We ran GFN1-xTB (tight binding) on orthorhombic ordered Ga<sub>0.8</sub>Al<sub>0.2</sub>As<sub>0.2</sub>P<sub>0.8</sub> in Imm2 and found that its mean atomic volume is 22.5 Å³ per atom.
When CsIrS2 in P63/mmc is calculated with r²SCAN, the mean atomic volume is 22.4 Å³ per atom.
We ran GGA-PBEsol on monoclinic Cr<sub>3</sub>WTi<sub>2</sub>C<sub>6</sub> in C2/m and found that its mean atomic volume is 9.1 Å³ per atom.
When monoclinic PdAgBr<sub>6</sub> in C2/m is calculated with r2SCAN+D3(BJ), the mean atomic volume is 28.5 Å³ per atom.
We ran GGA-PBEsol on hexagonal strontium monoxide in P6<sub>3</sub>/mmc ((11-20) in-plane biaxial strain of +2%) and found that its mean atomic volume is 17.1 Å³ per atom. As measured, unstrained SrO (Fm-3m) has a volume of 17.01 Å³/atom (diffraction).
We ran PET-MAD-S 1.6 (machine-learned potential) on trigonal Ge<sub>4</sub>Si<sub>7</sub>C in P3m1 and found that its mean atomic volume is 19.3 Å³ per atom.
We ran CHGNet 0.3.0 (machine-learned potential) on cubic perovskite strontium ferrate(IV) ((111) in-plane biaxial strain of +2%) and found that its mean atomic volume is 12.3 Å³ per atom.
We ran PET-OMAD-S (machine-learned potential) on monoclinic ordered Cd<sub>0.2</sub>Zn<sub>0.8</sub>Se<sub>0.3</sub>S<sub>0.1</sub>Te<sub>0.6</sub> in Pm and found that its mean atomic volume is 26.5 Å³ per atom.
When D022 niobium trialuminide is calculated with GGA-PBEsol, the mean atomic volume is 15.7 Å³ per atom.
When tetragonal Ba<sub>2</sub>LuWO<sub>6</sub> in P4/mmm (uniaxially strained by +2% along [100]) is calculated with GGA-PBEsol, the mean atomic volume is 14.5 Å³ per atom.
When monoclinic Rh<sub>3</sub>Cu<sub>7</sub> in Cm is calculated with SevenNet-l3i5 (machine-learned potential), the mean atomic volume is 12.8 Å³ per atom.
When orthorhombic Hf<sub>2</sub>Si<sub>2</sub>CGe<sub>3</sub> in Cmm2 is calculated with PET-OMAD-S (machine-learned potential), the mean atomic volume is 18.3 Å³ per atom.